Task: estimate the PET-OMat-S (machine-learned potential) result for SrIrIn2Ga2 (Pmma).
Answer: Voigt–Reuss–Hill shear modulus 38.08 GPa, Young's modulus (Voigt–Reuss–Hill average) 95.07 GPa, isotropic Poisson ratio (VRH) 0.248, polycrystalline longitudinal sound velocity 3.758 km/s, polycrystalline transverse sound velocity 2.175 km/s and elastic-constant Debye temperature TD 255.3 K

Q: What does PET-MAD-S 1.6 (machine-learned potential) give for Sc3AsSe (P21/m)?
A: The Voigt–Reuss–Hill shear modulus is 37.49 GPa, the Young's modulus (Voigt–Reuss–Hill average) is 95.91 GPa, the isotropic Poisson ratio (VRH) is 0.279, the polycrystalline longitudinal sound velocity is 5.273 km/s, the polycrystalline transverse sound velocity is 2.918 km/s and the elastic-constant Debye temperature TD is 346.6 K.

Q: What does rVV10 give for FeTa2S6 (Cm, No. 8)?
A: The Voigt–Reuss–Hill shear modulus is 26.42 GPa, the Young's modulus (Voigt–Reuss–Hill average) is 67.80 GPa and the isotropic Poisson ratio (VRH) is 0.283.

Task: estimate the PET-OMat-S+D3(BJ) (machine-learned potential) result for BaBrI (P-62m, No. 189).
Answer: Voigt–Reuss–Hill shear modulus 13.56 GPa, Young's modulus (Voigt–Reuss–Hill average) 34.99 GPa, stiffness matrix element C11 44.43 GPa, stiffness matrix element C12 18.26 GPa, stiffness matrix element C13 21.16 GPa and stiffness matrix element C33 39.40 GPa

Task: estimate the MACE-MPA-0 (machine-learned potential) result for La3Y2ScO6 (C2/m).
Answer: Voigt–Reuss–Hill shear modulus 42.98 GPa, Young's modulus (Voigt–Reuss–Hill average) 112.3 GPa, largest normal-mode wavenumber at the simulation cell's Brillouin-zone center 554.2 1/cm, mixing energy relative to LaYO2 and LaScO2 in the R-3m structure 14.54 meV/atom, isotropic Poisson ratio (VRH) 0.307 and polycrystalline longitudinal sound velocity 5.612 km/s

Q: What does DFT-PBEsol give for PtBi2 (Pnnm, No. 58)?
A: The Voigt–Reuss–Hill shear modulus is 29.59 GPa, the Young's modulus (Voigt–Reuss–Hill average) is 80.13 GPa, the isotropic Poisson ratio (VRH) is 0.354, the polycrystalline longitudinal sound velocity is 3.188 km/s, the polycrystalline transverse sound velocity is 1.516 km/s and the elastic-constant Debye temperature TD is 170.6 K.
In the lab, PtBi2 (cubic beta phase, Pa-3) shows a Debye temperature of 199 K (single crystal, calorimetric, relaxation calorimetry).

Task: estimate the PET-OMat-S (machine-learned potential) result for MnSnNi6 (Fm-3m, No. 225).
Answer: Voigt–Reuss–Hill shear modulus 75.80 GPa, Young's modulus (Voigt–Reuss–Hill average) 197.4 GPa, largest normal-mode wavenumber at the simulation cell's Brillouin-zone center 293.2 1/cm, mixing energy relative to MnNi3 and SnNi3 in the Pm-3m structure 38.08 meV/atom, isotropic Poisson ratio (VRH) 0.302 and polycrystalline longitudinal sound velocity 5.454 km/s

Q: What does Stillinger-Weber (force field) give for Zn5SSe3Te (R3m, No. 160)?
A: The Voigt–Reuss–Hill shear modulus is 33.18 GPa, the Young's modulus (Voigt–Reuss–Hill average) is 87.55 GPa, the stiffness matrix element C11 is 144.7 GPa, the stiffness matrix element C12 is 66.94 GPa, the stiffness matrix element C13 is 50.05 GPa and the stiffness matrix element C33 is 113.0 GPa.